compound	symmetry	system	theory	result	experiment
Ni₂GeSb	P6̄m2, #187	-	r2SCAN	ρ 8.379 g/cm3; avg. NN distance rNN 2.461 Å; length of lattice vector a 3.776 Å; cell length c 5.004 Å; average nearest-neighbor distance at the 6-coordinate Ge site 2.490 Å	-
SiO₂	I4/m, #87	-	PET-OMat-S (machine-learned potential)	mean atomic volume 9.7 A^3/atom	SiO2 (P3121): volume 12.58 Å³/atom (diffraction)
ZrRu6Si4	P-6m2	-	PBEsol	mean atomic volume 14.0 A^3/atom	-
scheelite CaWO₄	-	+2% uniaxial strain along [001]	r2SCAN	length of lattice vector a 5.221 Å; cell length c 11.57 Å; ρ 6.066 g/cm3; avg. NN distance rNN 1.900 Å; shortest Ca nearest-neighbour distance 2.458 Å; d_max from Ca to its first coordination shell 2.471 Å	unstrained CaWO4 (I41/a): density 6.12 g/cm³ (293 K); unstrained CaWO4 (scheelite, I41/a): a = 5.25, c = 11.39 Å